According to HSE06, BaDy<sub>2</sub>PdO<sub>5</sub> (P4/mbm, tetragonal) has a volume of 13.7 Å³ per atom. When BaDy2PdO5 (P4/mbm) is measured, the volume is 13.93 Å³/atom (diffraction).
At the r2SCAN+rVV10 level, Zn<sub>3</sub>SeS<sub>2</sub> (Cc, monoclinic) shows a bulk modulus of 76 GPa.
At the r2SCAN+rVV10 level, Ag<sub>2</sub>HgSnSe<sub>3</sub>S (Cm, monoclinic) shows a density of 6.27 g/cm³, an energy above competing phases of 24 meV/atom and a cohesive energy of 2.98 eV/atom.
According to ensemble Monte Carlo (on r2SCAN's valleys corrected by HSE06), Cu<sub>2</sub>BeSnS<sub>4</sub> (I-4, tetragonal) (bands: hse06, direction: fastest, kelvin: 300, field: 100, length: 50) has a maximum drift velocity of electrons of 1.14 10⁷ cm/s, a field at which electrons reach 90% of their maximum velocity of 26 kV/cm, a fall of the electrons' velocity between the field of its maximum and twice that field of 12 %, a drift velocity of electrons at 100 kV/cm of 0.97 10⁷ cm/s, a mean energy of electrons at 100 kV/cm of 0.216 eV and a mean velocity of electrons over their first 50 nm at 100 kV/cm of 1.27 10⁷ cm/s.
At the r²SCAN level, RbMn6O12 (P-1) shows a bulk modulus of 146 GPa.
According to r²SCAN, a (103)-oriented surface of BeCdGe<sub>2</sub>Sb<sub>4</sub> (I-4, tetragonal) has a surface energy of 0.59 J/m².
At the HSE06 level, ZrSi<sub>2</sub>O<sub>6</sub> (C2/c, monoclinic) (temperature: 300) shows a lattice thermal conductivity in its best direction at 300 K by the Boltzmann equation in HSE06 of 3.47 W/(m K), a mean lattice thermal conductivity with one isotope of each element at 300 K by the Boltzmann equation in HSE06 of 3.34 W/(m K), a share of the heat-carrying phonons' scattering that is by four-phonon collisions at 300 K by the Boltzmann equation in HSE06 of 21.0 %, a free path beyond which half of the heat is carried at 300 K by the Boltzmann equation in HSE06 of 37.5 nm, a lattice thermal conductivity along a at 300 K by the Boltzmann equation in HSE06 of 3.18 W/(m K) and a lattice thermal conductivity along b at 300 K by the Boltzmann equation in HSE06 of 3.47 W/(m K).
According to Boltzmann equation in r2SCAN, Ag<sub>2</sub>InAlO<sub>4</sub> (P-3m1, trigonal) has a share of the lattice thermal conductivity that is tunnelling between modes at 300 K by the Boltzmann equation in r2SCAN of 1.44 %, a ratio of the best direction's lattice thermal conductivity to the worst's at 300 K by the Boltzmann equation in r2SCAN of 1.25, a lattice thermal conductivity in its worst direction at 300 K by the Boltzmann equation in r2SCAN of 14.25 W/(m K), a mean width of the phonons, as a share of their frequency, at 300 K by the Boltzmann equation in r2SCAN of 2.00 % and a mean lattice thermal conductivity in r2SCAN at 300 K of 15.5 W/(m K).